Computed values

According to PBEsol, monoclinic In2AlGaO6 (indium aluminum gallium oxide) in Cm, No. 8 has an energy of mixing from InGaO3 and InAlO3 in the Cm structure of -6.853 meV/atom.
According to AM05, SrZn2Sb2 in P-3m1 (remark: doubtful: it includes the strain energy of another functional's geometry) has a formation energy of -0.37 eV per atom.
At the MS2 level, an isolated sheet of 2H-cadmium iodide (N = 3 layers) shows a computed smallest direct gap of 2.845 eV. In the lab, CdI2 (P63mc) shows a smallest direct gap of 3.8 eV (at an unstated temperature, by optical reflectivity, on a single crystal).
At the r²SCANh level, tetragonal ScGe2NbO8 in I-4, No. 82 shows a computed widest gap near the Fermi level of 4.238 eV and a computed gap between filled and empty levels of 4.238 eV.
At the r²SCAN+rVV10 level, substitutional As on the S site (site 1 of 4) in monoclinic NbMoS4 (niobium molybdenum sulfide) in Cm, No. 8 (on 1 of 24 sublattice sites) shows a density of states within about 0.4 eV of the Fermi level of 0.455 states/eV per atom.
At the PBEsol level, substitutional Cr on the Cd site in rock-salt cadmium oxide (12.5% Cr-doped) (remark: doubtful: the moment doesn't fit the electron count, so bands are partly filled on this k-mesh) shows a net spin moment of the cell of 3.568 μB and a largest spin moment on one atom of 2.870 μB.
At the PBE level, a neutral B-on-Al antisite defect (4-fold site) in monoclinic AlBN2 in Cm, No. 8 (32-atom supercell, elemental reference states) shows a formation energy of 1.25 eV.
At the PBEsol level, the (100) surface of CoAl6 in C2/m (12.9 Å film) shows a work function of 4.18 eV.
At the vdW-DF-C09 level, orthorhombic ordered PtGe0.5Si0.5(1 0 0) in Pmma, No. 51 (7.3-Å-thick slab) (remark: doubtful: it includes the strain energy of another functional's geometry) shows a surface energy of 1.14 J/m².
According to PBE0@PBE, an isolated sheet of monoclinic HPbOCl in C2/m, No. 12 (1-layer slab) has an electron affinity of 1.91 eV.
According to PBE, tetragonal Mn-Co-Ni compound MnCoNi6 in P4/mmm, No. 123 has a lattice constant a of 3.542 Å, a lattice constant c of 7.121 Å, a density of 8.665 g/cm³, a mean distance to the nearest neighbour of 2.487 Å and a mean distance from Co to its 12 nearest neighbours of 2.489 Å.
According to PBEsol, monoclinic SnGe2Si21 in Cm, No. 8 has a density of 2.851 g/cm³, a mean distance to the nearest neighbour of 2.360 Å, a lattice constant a of 14.43 Å, a lattice constant b of 11.62 Å, a lattice constant c of 6.693 Å and a β of the conventional cell of 117.6 °.
At the PBE level, substitutional P on the S site (site 3 of 8) in trigonal ordered Cd0.125Zn0.875S in P3m1, No. 156 (4.17% P-doped) (remark: doubtful) shows a net spin moment of the cell of 0.128 μB and a largest spin moment on one atom of 0.023 μB.
According to PBEsol, an isolated sheet of In4Te2SeS has a lattice constant a of 4.098 Å, a mean distance to the nearest neighbour of 2.688 Å, a height between the outermost atoms of 5.484 Å, a mean distance from Se to its 3 nearest neighbours of 2.677 Å and a mean distance from S to its 3 nearest neighbours of 2.570 Å.
According to rev-vdW-DF2, an isolated sheet of monoclinic ZrSe3 (zirconium triselenide) in P21/m, No. 11 (1-layer slab) has an electron affinity of 5.11 eV.
At the HSE06@PBE level, cubic zinc sulfide(1 1 0) (15.1-Å-thick slab) shows an electron affinity of 3.32 eV. Measurements on the (110) surface of ZnS (F-43m) find an electron affinity of 3.8 eV ((110) face, photoemission ionisation energy minus band gap).